{"formula": "TaMo", "sg": "C2/m", "case": "(010) surface, 4.5 Å film", "xc": "HISS+SOC", "calculated band gap [eV]": 0.00}
{"formula": "SrBeSbH", "sg": "P3m1", "case": "(11-20) surface, 12.6 Å film", "xc": "r2SCAN meta-GGA", "calculated band gap [eV]": 1.42}
{"formula": "LaAu2", "sg": "Imma", "case": "(110) surface, 5.9 Å film", "xc": "GGA-PBEsol", "calculated band gap [eV]": 0.00}
{"formula": "Zn₃Sr(112̄0) surface", "sg": "No. 166", "case": "6.5 Å thin film", "xc": "HSE06 hybrid DFT", "calculated band gap [eV]": 0.00}
{"formula": "Pd₂P(111) surface", "sg": "No. 225", "case": "13.0 Å thin film", "xc": "r2SCAN meta-GGA", "calculated band gap [eV]": 0.00}
{"formula": "Cu₅Sb(010) surface", "sg": "No. 12", "case": "5.6 Å thin film", "xc": "HSE06 hybrid DFT", "calculated band gap [eV]": 0.00}
{"formula": "Al₃Cu₄Ir₃(100) surface", "sg": "No. 10", "case": "22.5 Å thin film", "xc": "SOGGA", "calculated band gap [eV]": 0.00}
{"formula": "MoCuO₄-III", "xc": "v2-sregTM", "remark": "not the ground state", "calculated band gap [eV]": 0.53}
{"formula": "Zn₂AgAu₂Ca", "sg": "No. 164", "xc": "HSE12s", "calculated band gap [eV]": 0.00}
{"formula": "In₈AuPd₆(0001) surface", "sg": "No. 148", "case": "11.0 Å thin film", "xc": "HSE06 hybrid DFT", "calculated band gap [eV]": 0.00}
{"formula": "Th₂Ge", "sg": "No. 140", "xc": "r2SCAN+rVV10", "calculated band gap [eV]": 0.00}
{"formula": "Mo₂VTi₂", "case": "(0001) thin film, approximately 14 Å thick, indexed in the ordered unit cell, with Sc on the outermost Ti sites", "xc": "HSE06 hybrid DFT", "calculated band gap [eV]": 0.00}
{"formula": "CuSbS₂(110) surface", "sg": "No. 15", "case": "4.9 Å thin film", "experiment": "bulk CuSbS2 (Pnma): band gap 1.4 eV (powder, diffuse reflectance)", "xc": "DFT-LDA", "calculated band gap [eV]": 0.58}
{"formula": "NbRu3Ge2", "sg": "P4/mmm", "case": "(110) surface, 4.2 Å film", "xc": "r2SCAN+D3(BJ)+SOC", "calculated band gap [eV]": 0.00}
{"formula": "B20 CrGe", "sg": "P213", "case": "(001) surface, 9.4 Å film", "xc": "DFT-LDA", "remark": "doubtful", "calculated band gap [eV]": 0.00}
{"formula": "GaAl2AsSb2", "sg": "Cm", "xc": "r2SCAN meta-GGA", "calculated band gap [eV]": 1.08}
{"formula": "WNi₂Fe", "sg": "No. 123", "xc": "TM", "calculated band gap [eV]": 0.00}
{"formula": "Li2RaGeSe4", "sg": "I-42m", "xc": "HSE06 hybrid DFT", "calculated band gap [eV]": 2.45}
{"formula": "Ni₉Ti₂Y", "sg": "No. 166", "xc": "GGA-PBEsol", "calculated band gap [eV]": 0.00}
{"formula": "ThPo2Br2", "sg": "C2/m", "case": "(001) surface, 13.5 Å film", "xc": "GGA-PBEsol", "remark": "doubtful: the gap is so narrow that the bands may be crossed or inverted", "calculated band gap [eV]": 0.04}
{"formula": "Sc2HfRu3", "sg": "P4/mmm", "case": "(101) surface, 6.0 Å film", "xc": "GGA-PBEsol", "calculated band gap [eV]": 0.00}
{"formula": "Nb₂S₅", "sg": "No. 15", "xc": "evGW0@r2SCAN", "calculated band gap [eV]": 1.01}
{"formula": "Co3Ni2", "sg": "R-3m", "xc": "r2SCAN meta-GGA", "calculated band gap [eV]": 0.00}
{"formula": "Al₁₂ScZr₃Hf₄", "sg": "No. 1", "xc": "vdW-DF3-opt2", "calculated band gap [eV]": 0.00}
{"formula": "AlAg₂(001) surface", "sg": "No. 15", "case": "11.5 Å thin film", "xc": "HSE06 hybrid DFT", "calculated band gap [eV]": 0.00}
{"formula": "InMgCa(001) surface", "sg": "No. 129", "case": "16.4 Å thin film", "xc": "GGA-PBEsol", "calculated band gap [eV]": 0.00}
{"formula": "Pb₅SnSeS₅", "sg": "No. 6", "xc": "GGA-PBEsol", "calculated band gap [eV]": 0.00}
{"formula": "Co₃Fe", "sg": "No. 164", "xc": "HSE06 hybrid DFT", "calculated band gap [eV]": 0.00}
{"formula": "AgNi3In", "sg": "C2/m", "xc": "DFT-LDA", "calculated band gap [eV]": 0.00}
{"formula": "RuMgO₄(001) surface", "sg": "No. 13", "case": "7.6 Å thin film", "xc": "HSE03", "remark": "doubtful", "calculated band gap [eV]": 0.71}
{"formula": "InPd₇Sb₂(100) surface", "sg": "No. 139", "case": "6.0 Å thin film", "xc": "HSE06 hybrid DFT", "calculated band gap [eV]": 0.00}
{"formula": "Co₂SrSb₂(101) surface", "sg": "No. 139", "case": "8.0 Å thin film", "xc": "HISS", "calculated band gap [eV]": 0.00}